Simulation summary

* bcc Nb: PBE average volume per atom 18.1 Å^3/atom [experiment: volume = 18.07 Å³/atom (diffraction)]
* NbNF [Cmmm]: MACE-MPA-0 (machine-learned potential) average volume per atom 13.4 Å^3/atom
* RbMgNdHg [F-43m]: PBE (remark: not the ground state; doubtful: the cells may be in different spin or electronic states, so their differences needn't come from the stated change) electronic density of states near the Fermi level (within about 0.2 eV) 5.097 states/eV per atom, mean Fermi velocity ⟨v_F⟩ 0.684 10⁵ m/s, spin polarisation of the electronic states near the Fermi level 80.10 %, maximum site-projected spin moment 3.595 μ_B
* Hg3Cd3S4Se2 [Cm]: Stillinger-Weber (force field) G_H 29.46 GPa, Young's modulus (Voigt–Reuss–Hill average) 76.03 GPa
* ordered Sn0.5Ge0.5 [Fm-3m]: PBE (remark: without LO-TO splitting) highest phonon wavenumber at q = 0 (without LO–TO splitting) 126 cm-1
* ordered In0.5Ga0.5Sb [P3m1]: PBE bulk modulus K 39 GPa
* ordered BiTe0.5Se0.5 [P3m1]: PBE+D3(BJ) length of lattice vector a 4.322 Å, unit-cell edge length c 23.17 Å, calculated density 8.298 g/cm³, mean nearest-neighbor separation 3.018 Å, d_min(Se–first shell) 2.903 Å, longest Se–neighbour distance in the first coordination sphere 3.117 Å
* Co2HfSi2 [I4/mmm], +2.4% uniaxial strain along [001]: PET-OMAD-S (machine-learned potential) average volume per atom 13.1 Å^3/atom
* Mg3HgO4 [Cmmm], -0.75% biaxial strain in the (100) plane: PBE energy relative to the unstrained structure 1.038 meV/atom, mean biaxial stress (tension positive) -1.885 GPa
* ordered Al2Se1.5Te1.5 [P2/m]: PBE+D3(BJ) E_form -0.52 eV per atom
* NiSi2 [Fm-3m]: rSCAN lowest optical phonon frequency at Γ (imaginary shown as negative) 314.5 cm-1
* rock salt ZrN [Fm-3m], biaxial ε_∥ = -3%, (001) plane: LDA electronic density of states near the Fermi level (within about 0.2 eV) 0.300 states/eV per atom, mean Fermi velocity ⟨v_F⟩ 10.82 10⁵ m/s, energy relative to the unstrained structure 50.76 meV/atom, mean biaxial stress (tension positive) -25.28 GPa